BaSrRuO4 (I4mm) by DFT (PBE) => volume 15.0 A^3/atom
MgZn7O8 (Pm), +1.6% uniaxial strain along [010], other dimensions held by r²SCAN+D3(BJ) => conduction-band effective mass 0.21 m_0
MgAl2TiO6 (P4/mmm) by DFT (PBEsol) => calculated smallest valence-to-conduction band gap at the same k-point 0.961 eV
MgCd2Zn3O6 (C222) by DFT (PBE) => unit-cell edge length a 4.800 Å, cell parameter along the b axis 14.34 Å, unit-cell parameter c 4.796 Å, crystallographic density Dx 5.444 g cm⁻³, average nearest-neighbour interatomic distance 2.041 Å, min. Zn–1NN distance 2.015 Å
CoAgAl2 (P3m1) by MACE-MPA-0 (machine-learned potential) => lowest zone-centre optic mode frequency (negative when imaginary) 25.80 cm⁻¹
GaIn2BP4 (Pm), +4.5% shear strain between [010] and [001] by DFT (PBE) => strain-induced change in total energy 4.182 meV per atom, σ_shear 1.419 GPa
Cu3V2Sb4 (P63/mmc), -2.25% uniaxial strain along [1-100] by SevenNet-0 (machine-learned potential) => volume 18.7 A^3/atom
Ti4Pt3RuSi8 (Pm) by DFT (r2SCAN) => ΔHf -0.50 eV per atom
Al2NP (P3m1) by DFT (PBEsol) => lowest zone-centre optic mode frequency (negative when imaginary) 144.3 cm⁻¹
HfSi2O6 (C2) by DFT (PBEsol) => lowest zone-centre optic mode frequency (negative when imaginary) 68.62 cm⁻¹, direction-averaged optical dielectric constant 2.660, orientationally averaged refractive index in the long-wavelength limit 1.631
MoN (P63mc) by PET-OMat-S (machine-learned potential) => volume 11.8 A^3/atom
V6RhCo6Ga16 (Fm-3m) by DFT (PBE) => magnetic moment per atom 0.05 μB/atom
CdPSe3, two-dimensional crystal, +4% biaxial strain in its plane by DFT (PBEsol) => EA 4.78 eV
LaNiBN (P4/nmm), +1.6% biaxial strain in the (110) plane by DFT (PBEsol) => N(E) within ~0.2 eV of EF 0.443 states/eV per atom, strain-induced change in total energy 5.776 meV per atom, average in-plane stress (tensile positive) 4.614 GPa
Fe2PtNi (Pmmm), +3% biaxial strain in the (001) plane, other dimensions held by DFT (PBEsol) => average nearest-neighbour interatomic distance 2.508 Å, min. Pt–1NN distance 2.575 Å, maximum distance from Pt to its first-shell neighbors 2.694 Å
Ca2TiRuO6 (P4/mmm) by PET-OMat-S (machine-learned potential) => volume 11.8 A^3/atom
MnO2 (P42nm), -0.5% uniaxial strain along [110] by DFT (r2SCAN) => conduction-band effective mass 1.23 m_0
Ca3Pt3CdPb (R-3m) by DFT (PBE) => volume 23.7 A^3/atom
K2Mg3Ga3 (R3m) by PW91 => volume 24.7 A^3/atom
AlNbO4 (Cmmm), +2% biaxial strain in the (001) plane, other dimensions held by GW (G0W0@PBEsol) => calculated smallest valence-to-conduction band gap at the same k-point 2.940 eV
InBAl2As4 (Pm) by DFT (LDA) => volume 21.0 A^3/atom
ScInGa2Se6 (P-3m1) by DFT (LDA) (remark: doubtful: it includes the strain energy of another functional's geometry) => ΔHf -0.71 eV per atom
WMoS4 (P-6m2) by PET-OMAD-S+D3(BJ) (machine-learned potential) => volume 16.4 A^3/atom
2H-Ag by DFT (PBE) => volume 18.1 A^3/atom [experiment: volume 17.81 Å³/atom (diffraction)]